Pt₂RhTa₃ in P4/mmm by TM => formation energy per atom -0.57 eV per atom
Pd₃ZrB in Pm-3m by MACE-MPA-0 (machine-learned potential) => atomic volume 15.5 Å3/atom
CaAg3Ga in I4mm by optB86b-vdW (remark: doubtful: it includes the strain energy of another functional's geometry) => formation energy per atom -0.21 eV per atom
InTlS in Cmcm by MVS => DOS within ~0.2 eV of EF 0.163 states/eV per atom
AgHg2TlTe4 in I-42m by LDA => atomic volume 33.3 Å3/atom
γ-CuTi, +3% biaxial strain in the (110) plane by r²SCAN => lowest optical phonon frequency at Γ (imaginary shown as negative) 151.2 cm^-1
HgCdS₂ in I-42d, +1% biaxial strain in the (100) plane by r²SCAN+D4 => computed lowest direct bandgap 0.580 eV
Ge9C in R3m, +0.8% uniaxial strain along [0001] by r²SCAN (remark: without LO-TO splitting) => maximum zone-center phonon frequency (no LO-TO splitting) 629 cm^-1
kesterite ZnCu₂GeS₄ in I-4 by HSE => lattice constant a 5.355 angstrom, unit-cell edge length c 10.56 angstrom, volumetric mass density 4.314 g/cm³, average distance from each atom to its closest neighbor 2.275 angstrom, shortest S–neighbor distance in the first coordination shell 2.241 angstrom, longest S bond length in the first coordination shell 2.342 angstrom; vs experiment: a = 5.342, c = 10.51 Å (X-ray diffraction); ZnCu2GeS4 (orthorhombic, Pmn21): density = 4.37 g/cm³ (experimental density)
W3Ni2 in C2/m by EAM (force field) => VRH shear modulus G 91.51 GPa, Young's modulus E in the Hill approximation 236.5 GPa, Poisson's ratio (Voigt–Reuss–Hill average) 0.292, polycrystalline P-wave velocity 4.508 km/s, vt (polycrystal) 2.443 km/s, ΘD (elastic) 332.9 K
Ba4MgS5 in R-3m by GGA-PBEsol => atomic volume 28.5 Å3/atom
Zn₃BeS₄ in R3m, +0.8% uniaxial strain along [1-100] by r²SCAN => atomic volume 18.4 Å3/atom
Sn₃Cd₂O₈ in C2/m, at 4.5 GPa by r²SCAN+D3(BJ) => ε∞ (isotropic average) 3.947, zero-frequency electronic refractive index (directional average) 1.987
CdAg₂GeSe₃Te in Cm by HSEsol => atomic volume 26.9 Å3/atom
Cr₂LaSi₂C in P4/mmm, -0.5% uniaxial strain along [001] by GGA-PBEsol => atomic volume 14.1 Å3/atom
SnAl₄Sb₂Te in I-42m by PBEsol0+SOC => computed band gap 1.98 eV
AgAlSnS4 in I-4 by SCAN+rVV10 => atomic volume 23.5 Å3/atom
In₆P₄SbAs in Cm, -3% biaxial strain in the (010) plane by HSE => atomic volume 26.5 Å3/atom
AgAuCaSr in Amm2 by HSE12 => DOS within ~0.2 eV of EF 0.466 states/eV per atom, average electron speed at the Fermi level 6.029 10⁵ m/s
Li2ZrI6 in R-3 by LDA => lowest optical phonon frequency at Γ (imaginary shown as negative) 54.25 cm^-1
IrMo in P4/mmm, on the lattice of VIr by optB88-vdW => DOS within ~0.2 eV of EF 0.466 states/eV per atom, average electron speed at the Fermi level 7.926 10⁵ m/s
AlAuCaSi₂ in I-4m2 by AM05 => formation energy per atom -0.43 eV per atom
Cd₅S₂Te₃ in Imm2 by LDA (remark: doubtful: it includes the strain energy of another functional's geometry) => formation energy per atom -0.44 eV per atom
Cd2Zn4S5Se in R3m by vdW-DF-cx => atomic volume 22.2 Å3/atom
La₂MgO₄ in Imma by r²SCAN => volumetric mass density 5.479 g/cm³, average distance from each atom to its closest neighbor 2.214 angstrom, lattice constant a 7.437 angstrom, unit-cell parameter b 7.466 angstrom, unit-cell edge length c 7.994 angstrom, average La-site bond length (first coordination sphere) 2.405 angstrom
SnBr2 in C2/m by LDA => computed band gap 1.64 eV; vs experiment: SnBr2 (Pnma): band gap = 3.4 eV (powder, 300 K, diffuse reflectance)
Pt₂ScYMg in I-4m2, +1.5% biaxial strain in the (001) plane by GGA-PBEsol (remark: without LO-TO splitting) => maximum zone-center phonon frequency (no LO-TO splitting) 335 cm^-1
PtNiF₆ in R-3 by HSE => atomic volume 12.6 Å3/atom; vs experiment: volume = 12.00 Å³/atom (diffraction)
AlAuTi in Immm by EAM (force field) (remark: without LO-TO splitting) => maximum zone-center phonon frequency (no LO-TO splitting) 283 cm^-1
Hg2ZnCd3Se6 in P1 by GGA-PBEsol => VRH shear modulus G 16.36 GPa, Young's modulus E in the Hill approximation 44.53 GPa, ω_max(Γ) of the simulation cell 202.1 cm^-1, excess enthalpy over a mechanical mixture of Cc HgZn₂Se₃ and Cc HgCd₂Se₃ 3.620 meV atom⁻¹, Poisson's ratio (Voigt–Reuss–Hill average) 0.361, polycrystalline P-wave velocity 3.407 km/s
NaIr3B in P6/mmm by r²SCAN => atomic volume 14.1 Å3/atom
Y₃GeTeSe in C2 by LDA (remark: doubtful: it includes the strain energy of another functional's geometry) => excess enthalpy over a mechanical mixture of Immm Y₃GeTe₂ and Immm Y₃GeSe₂ 20.04 meV atom⁻¹